Calculated properties

Calculations on a (110) film of AsIn (thickness ≈ 9 Å, P substituted for the outermost As) with PBE+D3(BJ) yield an electron affinity of 4.26 eV.

Calculations on the (100) Pt$_2$Si$_2$Y surface (space group P4/nmm) (slab thickness = 8.4 Å) with rev-vdW-DF2 yield a work function of 4.54 eV.

With HSE06@PBE, we obtain for a sheet of In2TeSe (space group P3m1) (3 layers) (remark: doubtful) an ionization potential of 5.70 eV.

With PW91, we obtain for the (11$\bar{2}$0) As$_2$Ga$_2$InP surface (space group P3m1) (slab thickness = 4.0 Å) an ionization potential of 5.36 eV.

With LDA, we obtain for a sheet of SSeW (space group P$\bar{3}$m1) (number of layers: 2) an electron affinity of 3.75 eV.

Calculations on a neutral Al-on-Ga antisite in In2Ga2Al3P7 (space group I-4m2) (28-atom cell, from the pure elements) with PBEsol yield a formation energy of -0.34 eV.

Calculations on HfN$_6$Ti$_5$ (space group C2/m) with LDA yield a volume of 9.5 Å³/atom.

Calculations on the (001) Al$_2$Ti surface (space group I4$_1$/amd) (slab thickness = 12.2 Å) with PBE yield a work function of 4.25 eV.

Calculations on CaMg$_4$O$_{24}$PbS$_6$ (space group P$\bar{3}$) with SevenNet-l3i5 (machine-learned potential) yield a bulk modulus of 43 GPa.

With PBE+D3(BJ), we obtain for a sheet of CeLaTe$_6$ (space group Amm2) (1-layer-thick film) a mean distance to the nearest neighbour of 3.167 Å, a height between the outermost atoms of 9.197 Å and a lattice constant a of 4.386 Å.

Calculations on a sheet of Co$_2$MnO$_6$ (space group C2/m) (1-layer-thick film) with PBE+D3(BJ) yield a mean distance to the nearest neighbour of 1.884 Å, a height between the outermost atoms of 1.944 Å, a lattice constant a of 2.842 Å and a lattice constant b of 14.68 Å.

Calculations on the (010) Ge$_2$IrNi surface (space group P2$_1$/m) (slab thickness = 5.4 Å) with PBE yield a work function of 4.69 eV.

Calculations on a (100) film of AlCu (thickness ≈ 11 Å, Sn substituted for the outermost Al) with r2SCAN yield a density of states within about 0.2 eV of the Fermi level of 0.258 states/eV per atom.

Calculations on Au$_7$Cs$_3$RbSn$_2$ (space group R3m) with r2SCAN yield a density of states within about 0.4 eV of the Fermi level of 0.262 states/eV per atom and an energy of mixing from Cs4Au7Sn2 and Rb4Au7Sn2 in the R-3m structure of 2.081 meV/atom.

With HSE06, we obtain for a neutral vacancy on the As sublattice in As$_2$In$_3$P (space group I$\bar{4}$m2) ((001)-oriented, in-plane biaxial strain of -1.5%, supercell size 30 atoms) a largest spin moment on one atom of 0.058 μB.

With PBEsol, we obtain for a neutral Ti vacancy (next to 12 Co, 2 Ti and 2 W) in Ti2NbWCo8 (space group Pmm2) (24-atom cell, from the pure elements) a formation energy of 3.44 eV.

With PBE, we obtain for GeSi (space group P$\bar{3}$m1) (remark: doubtful: the gap is so narrow that the bands may be crossed or inverted) a theoretical band gap of 0.03 eV. Experiment gives Si0.5Ge0.5 (alloy, amorphous) an optical gap of 1.45 eV (film, hydrogenated a-Si,Ge:H, about 50 at.% Ge, glow discharge, Tauc plot).

With PBEsol, we obtain for the (11$\bar{2}$0) C$_3$Ge$_2$Si$_4$Sn surface (space group R3m) (slab thickness = 3.5 Å) an ionization potential of 4.69 eV.

With r2SCAN, we obtain for the (100) Al$_4$F$_3$N$_3$ surface (space group C2) (slab thickness = 16.4 Å) (remark: doubtful: it includes the strain energy of another functional's geometry) a surface energy of 1.96 J/m2.

With LDA, we obtain for PbSnTe2 (space group R-3m) a volume of 31.5 Å³/atom.

Calculations on HgNb$_3$SnTa$_3$ (space group R3) with LAK yield a density of states within about 0.4 eV of the Fermi level of 1.066 states/eV per atom.

Calculations on AsNb$_2$P (space group Imm2) with PET-MAD-S 1.6 (machine-learned potential) yield a shear modulus (Hill average) of 92.85 GPa, a Young's modulus (Hill average) of 234.1 GPa and a Poisson's ratio (Hill average) of 0.261.

Calculations on the (001) surface of Sc2AlN3 (space group Immm) (9.2 Å film) with MACE-MPA-0 (machine-learned potential) yield a surface energy of 2.40 J/m2.

With MACE-MPA-0 (machine-learned potential), we obtain for Eu₃Zn₆AsP₅ (space group P31m) a volume of 20.2 Å³/atom.

Calculations on the (010) SiSr$_2$ surface (space group Pnma) (slab thickness = 10.2 Å) with PBE yield an electron affinity of 2.45 eV.

With PET-MAD-S 1.6 (machine-learned potential), we obtain for the (10-11) surface of Sn4As3 (space group R-3m) (10.6 Å film) a surface energy of 0.55 J/m2.

Calculations on Ga$_2$SeTe (space group Cm) with LDA yield a theoretical smallest direct gap of 0.693 eV. Experimentally, GaTe0.5Se0.5 (alloy, monoclinic, C2/m) has a band gap of 1.8 eV (nanostructure, photoluminescence).

With PBEsol, we obtain for the (110) Cs$_2$F$_6$Si surface (space group Fm$\bar{3}$m) (slab thickness = 6.3 Å) a theoretical band gap of 6.52 eV.

Calculations on GaIn$_3$P$_4$ (space group Amm2) with MACE-MPA-0+D3(BJ) (machine-learned potential) yield a volume of 24.5 Å³/atom.

Calculations on As substituting for Sn in Si2GeSn (space group R3m) (1 in 7) with PBE (remark: doubtful) yield a density of states within about 0.4 eV of the Fermi level of 0.171 states/eV per atom.

Calculations on a (001) film of AsCo$_2$Ga (thickness ≈ 9 Å, indices referred to the ordered cell, Pt substituted for the outermost Co) with PBE (remark: doubtful) yield a mean distance to the nearest neighbour of 2.389 Å, a height between the outermost atoms of 8.118 Å and a distance from a replaced site to the nearest atom of the rest of the film of 2.447 Å.

Calculations on the (11$\bar{2}$0) AgAl$_3$Cu surface (space group P3m1) (slab thickness = 8.4 Å) with PBEsol (remark: doubtful) yield a density of states within about 0.2 eV of the Fermi level of 0.260 states/eV per atom.